Compound; Space group; System; experiment; Functional; Result
melilite-type Sr₂ZnGe₂O₇; -; -; volume 14.84 Å³/atom (diffraction); r2SCAN; atomic volume 14.8 Å^3/atom
Ag2MgGeS4; Pc; (010) surface; -; r2SCAN; ionization energy 6.02 eV
PdIr₂F₉; P321; -; -; r2SCAN; atomic volume 13.6 Å^3/atom
La₂N; R3̄m; -; -; r2SCAN; net magnetization 0.26 μB per atom
Mn₂Co₃Si; P6₃/mmc; double counting: fixed, bands: r2scan, kelvin: 600; -; r2SCAN+DMFT at 600 K with a fixed double counting, paramagnetic, with an assumed rate for phonons; "ρ(T = 600 K) calculated within DMFT 110 μΩ cm; paramagnetic-state thermoelectric power at 600 K from dynamical mean-field theory 4 μV K⁻¹"
BaLa₂Te₃; P3̄m1; -; -; r2SCAN; net magnetization 0.00 μB per atom
LiNd4AgO8; Cmmm; -; -; r2SCAN; atomic volume 13.9 Å^3/atom
LiBi₃O₆; R3; -; -; r2SCANh; "ε∞ 5.05; frequency of the lowest Γ-point optical mode 74 cm-1; highest zone-centre phonon wavenumber with the longitudinal-optical (LO) correction 600 cm-1"
CuBe2GaS4; I-42m; -; -; r2SCAN; bulk elastic modulus 92 GPa
Li2In2GeS6; Cc; -; band gap 3.45 eV (powder); r2SCAN+rVV10; calculated band-gap energy 2.41 eV
SnVO4; I41md; -; -; r2SCAN+U, with HSE06's ε∞; ε(0) 143.3
manganese orthosilicate olivine; -; -; density 4.11 g/cm³ (orthorhombic, 298 K); r2SCAN+U; "density 4.12 g/cm³; formation energy with respect to competing phases -30 meV/atom"
LaCrSe₃; Pnma; -; -; r2SCAN; calculated band-gap energy 0.34 eV
LaPd₂Si; Cmcm; -; -; Meep, on r2SCAN; "contrast for dense lines and spaces on the mask 95.3 %; reticle-induced offset in best focus between two pitches 8.8 nm"
calcite-type zinc carbonate; -; -; -; r2SCAN+rVV10; net magnetization 0.00 μB per atom
Ba3Si2As4; C2/c; -; volume 30.00 Å³/atom (diffraction); r2SCAN+rVV10; atomic volume 30.2 Å^3/atom
ZnNi₄O₅; C2/m; -; -; r2SCAN+U; "density 6.81 g/cm³; formation energy with respect to competing phases 25 meV/atom"
Mg₃Ni₂Hg₂; Cmmm; -; -; r2SCAN+rVV10; "density 8.16 g/cm³; formation energy with respect to competing phases 104 meV/atom; cohesion energy 2.49 eV atom⁻¹; density of states at the Fermi energy 0.56 per eV per atom"
Cu11V6O26; P-1; -; density 4.776 g/cm³ (fingerite, from X-ray cell); r2SCAN+U; "density 4.82 g/cm³; formation energy with respect to competing phases 11 meV/atom"
La₃OsSi₂; Pnma; -; -; PBEsol with the coupling to phonons; electronic specific heat coefficient γ 28.55 mJ/(mol K²)
LaHfSbO₆; P312; -; -; AMSET without the carriers' screening of phonons (r2SCAN's bands fitted to HSE06's, with spin-orbit coupling); "μn at 600 K from AMSET 8 cm² V⁻¹ s⁻¹; n-type PF_max at 600 K calculated with AMSET 1.4 μW/(cm K²); n-type Seebeck coefficient S (10¹⁹ cm⁻³, 600 K, AMSET) -273 μV K⁻¹; zT_max (n-type, 600 K, assumed κ_lat) 0.08; AMSET-calculated n-type mobility at 600 K along the axis with the second-highest mobility 9 cm² V⁻¹ s⁻¹; polar optical phonon scattering rate of electrons in the pure crystal at 600 K 365.9 per ps"
Cd2Zn2TeSe3; C2; -; -; HSE06; calculated minimum vertical gap between the valence and conduction bands 1.78 eV
LiNbO2; P63/mmc; -; -; QSGW with the vertex; "Eg (QSGW with vertex corrections) 2.58 eV; minimum vertical gap Eg,dir at the vertex-corrected QSGW level 2.58 eV"
rock-salt zirconium nitride; -; -; -; r2SCAN; net magnetization 0.00 μB per atom